First-principles data

Task: estimate the r2SCAN result for Mg2Cd2Se3Te (P3m1).
Answer: electron effective mass m* 0.16 m0

Q: What does r2SCAN give for BaN3Sn (#221) (remark: without LO-TO splitting)?
A: The highest-frequency Γ mode without LO–TO splitting is 645 cm^-1.

Task: estimate the PBEsol result for Cd2Se2SnTe (#44).
Answer: crystal density 6.930 g/cm3, mean nearest-neighbor separation 2.872 Å, unit-cell parameter a 4.156 Å, b-axis length 5.851 Å, c 12.40 Å and average of the 6 shortest interatomic distances from the Cd site 2.911 Å

Task: estimate the vdW-DF-cx result for Cd5Hg3Te8 (Pm) (Pm order with 46% unlike pairs) (remark: doubtful: it includes the strain energy of another functional's geometry).
Answer: total energy with respect to the Pm configuration with 33% unlike-atom pairs 0.635 meV atom⁻¹

Q: What does SevenNet-l3i5 (machine-learned potential) give for AlN6Sc3Y2 (#156)?
A: The incompressibility is 181 GPa.

Task: estimate the PET-MAD-S 1.6 (machine-learned potential) result for AlB4InIr4 (#12) (remark: doubtful: it relaxed to a cell whose proportions differ from the given one's by over 8%).
Answer: atomic volume 12 A^3/atom

Task: estimate the PBE0@PBE result for a sheet of W2S3Se (+0.5% uniaxial strain along a shortest lattice vector).
Answer: calculated bandgap 3.1 eV

Q: What does r2SCAN+D3(BJ) give for CdO2Sn (#129)?
A: The unit-cell parameter a is 4.011 Å, the c is 7.908 Å, the crystal density is 6.869 g/cm3, the mean nearest-neighbor separation is 2.223 Å, the shortest Cd nearest-neighbour distance is 2.207 Å and the maximum distance from Cd to its first-shell neighbors is 2.207 Å.

Q: What does PET-OMat-S (machine-learned potential) give for C2Nb3V (#156) (+1.2% [0001]/[11-20] shear strain)?
A: The lowest q = 0 optical phonon frequency ν_opt (minus sign if imaginary) is 53.04 cm^-1.

Q: What does PET-OMAD-S+D3(BJ) (machine-learned potential) give for h-NSc (remark: without LO-TO splitting)?
A: The highest-frequency Γ mode without LO–TO splitting is 527 cm^-1.
Experiment gives NSc (Fm-3m) a highest zone-centre phonon of 340.7 cm⁻¹ (film, spectroscopic ellipsometry).

Q: What does PBEsol give for In3GaSe4 (Cmmm) (on the lattice of In3GaTe4)?
A: The mean nearest-neighbor separation is 2.971 Å and the average of the 6 shortest interatomic distances from the Se site is 3.042 Å.

Task: estimate the PBEsol result for KRbS3 (#36) (ε = +3% along [001], all other strain components zero).
Answer: strain energy E_s 1.345 meV atom⁻¹ and axial stress under uniaxial loading (tensile positive) 0.574 GPa

Task: estimate the CHGNet 0.3.0 (machine-learned potential) result for ordered Sc0.75Al0.25N (#6) (+3% strain applied along the [100] axis).
Answer: atomic volume 13 A^3/atom

Q: What does r2SCAN give for Ga3STe2 (#139) (at 3 GPa)?
A: The unit-cell parameter a is 3.920 Å, the crystal density is 6.195 g/cm3, the mean nearest-neighbor separation is 2.634 Å and the average of the 6 shortest interatomic distances from the Ga site is 2.824 Å.

Q: What does PBE give for Nb6P7Ta (#166)?
A: The formation enthalpy is -0.6 eV/atom.

Task: estimate the SevenNet-l3i5 (machine-learned potential) result for AlNi4Si (#187).
Answer: atomic volume 11 A^3/atom